Calculated properties

Rb2SnBr3Cl3 (space group Fmm2) by HSEsol => calculated band gap 2.71 eV [experiment: Rb2SnBr3Cl3 (alloy, Fm-3m): optical gap 3.14 eV (diffuse reflectance)]
intermetallic Ni$_2$AuSn, (110)-oriented film, roughly 9 Å in thickness, outermost Sn sites occupied by Sb by PBEsol => density of states within about 0.2 eV of the Fermi level 0.636 states/eV per atom
CuPt-ordered InGaSb2 (space group R3m), (11-20) surface, 4.5 Å film by PBE => electron affinity 3.82 eV
gallium aluminum phosphide (GaAlP$_2$) (space group P3m1), (11-20) slab, thickness t = 5.8 Å by PBE+D3(BJ) (remark: doubtful: it includes the strain energy of another functional's geometry) => surface energy 1.04 J/m²
rubidium lutetium selenide (RbLuSe$_2$) (space group R-3m), point defect As$_{\mathrm{Se}}$, substituted fraction x = 1/14 by PBE => lattice constant a 4.181 Å, lattice constant c 23.86 Å, mean distance from the doped site to its 3 nearest neighbours 2.847 Å, change in volume per atom 0.471 %
BC$_2$N (space group Pmm2), neutral point defect B$_{\mathrm{C}}$ (next to 2 C and 2 N), 32-atom supercell, elemental reference states by r²SCAN (remark: doubtful: it includes the strain energy of another functional's geometry) => defect formation energy -1.21 eV
tungsten molybdenum selenide (W$_3$MoSe$_8$) (space group Pmm2), neutral point defect Va$_{\mathrm{W}}$ (site 1 of 3), 24-atom supercell, elemental reference states by PET-OMat-S (machine-learned potential) (remark: doubtful: it includes the strain energy of another functional's geometry) => defect formation energy 4.11 eV
HfSTe (space group C2/m), 2D slab, 2-layer by LDA => work function 5.17 eV
B2 IrAl (space group Pm-3m), Si substituting for Al, 1 in 16 by PBEsol => substitution energy 1.33 eV
(110) zinc-blende cadmium sulphide surface (space group F-43m), thickness t = 12.5 Å by PW91 => ionization potential 6.04 eV [experiment: CdS (phase not stated): ionisation energy 6.7 eV (single crystal, (110) face, 1x1 surface)]
(110) intermetallic Ru$_2$IrNi$_2$Al$_5$ surface (space group P4mm), thickness t = 8.4 Å by PBEsol => density of states within about 0.2 eV of the Fermi level 0.616 states/eV per atom
scandium tantalum vanadium oxide (Sc$_2$TaVO$_8$) (space group I-4) by r²SCAN => lattice constant a 4.935 Å, lattice constant c 10.53 Å, density 5.823 g/cm³, mean distance to the nearest neighbour 1.868 Å, mean distance from Sc to its 8 nearest neighbours 2.232 Å
Heusler LiAg2In (space group Fm-3m), (110) surface, 7.1 Å film by PBE (remark: doubtful: the cell's symmetry or starting geometry may have kept it from a lower structure) => density of states within about 0.2 eV of the Fermi level 0.477 states/eV per atom
AgInSn (space group P3m1), (11-20) surface, 5.2 Å film by PBEsol => surface energy 0.55 J/m²
Ca$_3$SiO (space group Imma), neutral point defect Va$_{\mathrm{Ca}}$ (11-fold site), 30-atom supercell, elemental reference states by PBEsol => defect formation energy 2.23 eV
niobium bismuth chloride (NbBiCl) (space group P3m1), 2D slab, number of layers: 1 by LDA => density of states within about 0.2 eV of the Fermi level 0.549 states/eV per atom
intermetallic SrRh$_2$ (space group Fd-3m), neutral point defect Va$_{\mathrm{Sr}}$, Sr-rich case, periodic cell with 24 atoms by SevenNet-0 (machine-learned potential) => defect formation energy 2.70 eV
Hf$_2$SnSiO$_8$ (space group Imm2), neutral point defect Va$_{\mathrm{Hf}}$ (site 1 of 2), 24-atom supercell, elemental reference states by PBEsol (remark: doubtful) => defect formation energy 16.57 eV
t-tellurium by PBEsol => volume 31.7 Å³ per atom [experiment: volume 34.00 Å³/atom (diffraction)]
CdZnS2 (space group R3m) by PBEsol => volume 21.9 Å³ per atom
In$_2$SeS (space group R3m), 2D slab, number of layers: 1 by r2SCAN+rVV10 (remark: doubtful) => ionization potential 6.58 eV
ZrSe3 (space group P21/m), sheet, 1 layer by r²SCAN (remark: doubtful: it includes the strain energy of another functional's geometry) => energy of formation -1.22 eV per atom
alpha-tin monoselenide (space group Pnma), 2D slab, 2-layer by HSEsol => calculated smallest direct gap 1.428 eV [experiment: bulk SnSe (orthorhombic, Pnma): smallest direct gap 1.2 eV (300 K)]
Si$_7$C (space group P-43m), neutral point defect Va$_{\mathrm{C}}$, 32-site supercell by PBE => density of states within about 0.4 eV of the Fermi level 0.252 states/eV per atom